When a random substitutional alloy of Ti1.167V3.833Se4 (space group I4/m) is calculated with DFT (r2SCAN), the cell volume per atom is 18 Å^3/atom.
We ran r²SCAN+rVV10 on orthorhombic PtVTe5 (space group Cmcm) and found that its cell volume per atom is 27 Å^3/atom.
When monoclinic Y4C7 (space group P21/c) is calculated with DFT (r2SCAN), the cell volume per atom is 14 Å^3/atom.
When monoclinic Cu2SiTe3 (space group Cc) is calculated with r²SCAN+rVV10, the cell volume per atom is 26 Å^3/atom.
We ran DFT (r2SCAN) on cementite-type tricobalt carbide and found that its cell volume per atom is 9 Å^3/atom.
When a random alloy of Nb0.5V0.5Al3 (space group I4/mmm) is calculated with DFT (r2SCAN), the cell volume per atom is 15 Å^3/atom.
When orthorhombic AgHgSI (space group Pmma) is calculated with r²SCAN+rVV10, the cell volume per atom is 29 Å^3/atom. When it is measured, the volume is 29.06 Å³/atom (diffraction).
When monoclinic KTlCdTe2 (space group C2/m) is calculated with r²SCAN+rVV10, the cell volume per atom is 36 Å^3/atom.
We ran DFT (r2SCAN) on CdPtGeO5 (space group C2/c) and found that its cell volume per atom is 12 Å^3/atom.
When monoclinic PbTi3O7 (space group P21/m) is calculated with DFT (r2SCAN), the cell volume per atom is 12 Å^3/atom.
We ran DFT (r2SCAN) on a random substitutional alloy of V1.5Nb0.5O5 (space group C2/c) and found that its cell volume per atom is 11 Å^3/atom.
We ran DFT (r2SCAN) on a random substitutional alloy of Sr0.25Y0.75PtSn (space group Pnma) and found that its cell volume per atom is 22 Å^3/atom.
We ran DFT (r2SCAN) on a random substitutional alloy of Mo0.738Cr0.262Si2 (space group P6222) and found that its cell volume per atom is 13 Å^3/atom.
We ran r²SCAN+rVV10 on monoclinic NbNiTe2 (space group P21/c) and found that its cell volume per atom is 23 Å^3/atom.
When a random substitutional alloy of Si2.222Te0.778N4 (space group P1) is calculated with DFT (r2SCAN) (remark: The cell didn't keep the structure that is given, since its atoms moved up to 2.0 Å from their sites and the atoms of one kind of site moved 0.86 Å together, so its values are those of a distorted form), the cell volume per atom is 12 Å^3/atom.
When monoclinic Ba6Au3In (space group P21/m) is calculated with DFT (r2SCAN), the cell volume per atom is 43 Å^3/atom.